How well do first-principles methods describe LaSi5 (C2/m)?

Band gap
- measured: 0 eV (a metal, no gap)
- calculated, r²SCAN: 0.00 eV
- calculated, HSE06: 0.00 eV